Calculated properties

CsAlSeTe [#69] by PBE0@PBE -> calculated band gap 3.61 eV
HfVMoC2 [#160] by PBE -> calculated band gap 0.00 eV
PbHfO3 [Pbam], +1% uniaxial strain along [010] by r2SCAN -> calculated band gap 3.11 eV; vs experiment: unstrained PbHfO3 (perovskite, Pbam): band gap = 3.4 eV (optical measurement)
Ir7Ni [#12], (100) biaxial strain, ε = +1.2% by PBEsol -> calculated band gap 0.00 eV
SrNi2As2 [#139], constrained to the SrCr2As2 lattice by PBEsol -> calculated band gap 0.00 eV; vs experiment: unstrained SrNi2As2 (I4/mmm): band gap = 0 eV (a metal, no gap)
Li4Br3Cl [#221] by PBEsol -> calculated band gap 5.25 eV
NiFe2 [#164] by RPBE -> calculated band gap 0.00 eV
LiBiO3 (lithium bismuthate) [#148] by r2SCAN0 -> calculated band gap 3.62 eV; vs experiment: LiBiO3 (Pccn): optical gap = 1.8 eV (diffuse reflectance)